DFT results

PBEsol gives Y2AsTe in R-3m a C13 of 53.72 GPa, a C33 of 114.4 GPa, a C44 of 62.94 GPa, a ν (Hill average) of 0.246, a longitudinal sound speed in the polycrystalline material of 4.702 km s⁻¹ and a transverse acoustic velocity vT in polycrystalline form of 2.727 km s⁻¹. PBEsol predicts that cesium lutetium oxide (CsLuO2) in P63/mmc (at the lattice parameters of RbLuO2) (remark: without LO-TO splitting) has an ω_max(Γ) of 515 1/cm. r²SCAN gives Y4SiGeS2 in I-4m2 a lattice parameter along the a axis of 5.714 angstrom, a c of 11.46 angstrom, a mass density of 4.619 g/cm^3 and a mean NN distance of 2.857 angstrom. LDA predicts that half-Heusler ScPtBi (remark: without LO-TO splitting) has an ω_max(Γ) of 207 1/cm. PBEsol on HSE06 bands+SOC predicts that 3R-MoTe2 (biaxially strained by -1.5% in the (0001) plane) (remark: doubtful) has a direction-averaged μe at 300 K of 142.5 cm² V⁻¹ s⁻¹, an average electron mobility in the strained plane at 300 K of 132.4 cm² V⁻¹ s⁻¹, a cross-plane electron mobility (normal to the strained plane, 300 K) of 162.7 cm² V⁻¹ s⁻¹ and a μh,⊥ (⊥ to strained plane, T = 300 K) of 0.919 cm² V⁻¹ s⁻¹. AM05 gives CuSi2 in Fm-3m a density of states N(E) averaged over approximately EF ± 0.2 eV of 0.355 states/eV per atom and a Fermi-surface average of vF of 10.93 10⁵ m/s. PBEsol predicts that Nb2TaMo4 intermetallic in R3m (remark: without LO-TO splitting) has an ω_max(Γ) of 247 1/cm. HSE06 predicts that Al2S2Se in Cc has a computed VBM–CBM gap of 3.96 eV. r²SCAN gives potassium cadmium lead oxide (K2CdPbO4) in I-42m a cell volume per atom of 19.6 Å^3/atom. revTPSS gives Hf2Ti2CN3 in P4mm a ΔHf of -1.65 eV atom⁻¹. r²SCAN predicts that gallium carbide (Ga2C) in P63/mmc has a mass density of 6.136 g/cm^3, a mean NN distance of 2.135 angstrom, a lattice parameter along the a axis of 3.220 angstrom, a c of 9.131 angstrom and an average Ga-site bond length (3 nearest neighbors) of 2.135 angstrom. PET-OMAD-S (machine-learned potential) predicts that silver indium telluride (AgInTe2) in P-4m2 has a ΔHf of -0.21 eV atom⁻¹. In the lab, AgInTe2 (I-42d) shows a formation enthalpy of -115.1 kJ/mol (powder, 298 K, solid-state EMF at 420-489 K).